Calculated properties

Na<sub>2</sub>Ba<sub>2</sub>UO<sub>2</sub>S<sub>4</sub> [P-1, #2]
functional: DFT (PBEsol)
static dielectric constant ε<sub>0</sub>: 13.9

InGaAl2N4 [P3m1]
functional: DFT (PBEsol)
remark: doubtful
static dielectric constant ε<sub>0</sub>: 10.5

cesium uranyl chloride (Cs<sub>2</sub>UO<sub>2</sub>Cl<sub>4</sub>) [C2/m, #12], +3% biaxial strain parallel to (010)
functional: DFT (r2SCAN)
static dielectric constant ε<sub>0</sub>: 6.7

PbZnSSe [P6<sub>3</sub>mc, #186]
functional: DFT (PBEsol)
remark: doubtful
static dielectric constant ε<sub>0</sub>: 11.8

dibarium trisilicate (Ba<sub>2</sub>Si<sub>3</sub>O<sub>8</sub>) [P2<sub>1</sub>, #4], -1.5% biaxial strain parallel to (001)
functional: DFT (r2SCAN)
static dielectric constant ε<sub>0</sub>: 7.9
lab value: unstrained Ba2Si3O8 (P21/c): static permittivity 8.2 (polycrystal, 98.6% dense, Hakki-Coleman resonator)

LuSF [R-3m], +2.25% shear strain between [0001] and [11-20]
functional: DFT (PBEsol)
static dielectric constant ε<sub>0</sub>: 15.0

BaMg<sub>2</sub>Si<sub>2</sub>O<sub>7</sub> [C2/c, #15], -1% [100] uniaxial strain
functional: DFT (PBEsol)
static dielectric constant ε<sub>0</sub>: 9.9

K<sub>2</sub>SiBr<sub>6</sub> [I4/m, #87]
functional: DFT (PBEsol)
static dielectric constant ε<sub>0</sub>: 7.7

CaB<sub>2</sub>O<sub>3</sub>F<sub>2</sub> [P31m, #157]
functional: DFT (PBEsol)
static dielectric constant ε<sub>0</sub>: 12.1

4H-ZnS [P63mc], +2% uniaxial strain along [0001]
functional: DFT (PBEsol)
static dielectric constant ε<sub>0</sub>: 9.1
lab value: unstrained ZnS (phase not stated): static permittivity 8.7

Sr<sub>2</sub>LiO<sub>2</sub>I [R-3m, #166]
functional: DFT (PBEsol)
static dielectric constant ε<sub>0</sub>: 7.7

Zn3S2Se [P63mc], at 6 GPa
functional: DFT (PBEsol)
static dielectric constant ε<sub>0</sub>: 8.6

RbUO<sub>3</sub>Cl [P2<sub>1</sub>/m, #11], +1% [100] uniaxial strain
functional: DFT (PBEsol)
static dielectric constant ε<sub>0</sub>: 11.0

ScInAl<sub>2</sub>O<sub>6</sub> [P-3m1, #164]
functional: DFT (PBEsol)
static dielectric constant ε<sub>0</sub>: 13.3

Na<sub>2</sub>H<sub>4</sub>GaO<sub>4</sub>Cl [P4/nmm, #129]
functional: DFT (PBEsol)
static dielectric constant ε<sub>0</sub>: 6.3

BaHSI [P63mc]
functional: DFT (PBEsol)
static dielectric constant ε<sub>0</sub>: 7.0

Li4UO5 [I4/m], +0.75% biaxial strain in the (001) plane
functional: N12
static dielectric constant ε<sub>0</sub>: 16.8

Sc<sub>2</sub>GaAlN<sub>4</sub> [I-4, #82], +1.5% [110] uniaxial strain
functional: DFT (r2SCAN)
static dielectric constant ε<sub>0</sub>: 11.2

LiNaSO<sub>4</sub> [I-4, #82]
functional: DFT (PBEsol)
static dielectric constant ε<sub>0</sub>: 4.5

LaHfSbO<sub>6</sub> [P312, #149]
functional: DFT (PBEsol)
static dielectric constant ε<sub>0</sub>: 17.1

InAl<sub>4</sub>N<sub>4</sub>As [I-4, #82]
functional: DFT (PBEsol)
static dielectric constant ε<sub>0</sub>: 11.6

HgZn3S4 [P3m1], +2% biaxial strain in the (0001) plane, other dimensions held
functional: DFT (r2SCAN)
remark: doubtful
static dielectric constant ε<sub>0</sub>: 11.5

Na<sub>2</sub>PtO<sub>3</sub> [C2/m, #12]
functional: DFT (PBEsol)
static dielectric constant ε<sub>0</sub>: 10.0

α-cadmium sulfate
functional: DFT (PBEsol)
static dielectric constant ε<sub>0</sub>: 8.8